Simulation summary

- In3GaAsSb3 [Cm], +1.5% uniaxial strain along [100]: GGA-PBEsol distance from indium to the furthest atom in its first coordination sphere 2.848 Å, mean strain normal to the load axis -0.343 %
- rock-salt TiN [Fm-3m], +1.5% uniaxial strain along [111]: GFN1-xTB (tight binding) energy difference ΔE with respect to the unstrained lattice 1.985 meV atom⁻¹, uniaxial stress (+ tensile, − compressive) 3.925 GPa
- H2CdO2 [P-3m1]: GW (G0W0@PBE) calculated E_g 3.28 eV [experiment: H2CdO2 (P-3m1): band gap 4.45 eV (nanostructure, 40 nm, optical absorption)]
- SnSiO4 [C2], -3% uniaxial strain along [001]: GGA-PBE volume per atom 18.3 Å3/atom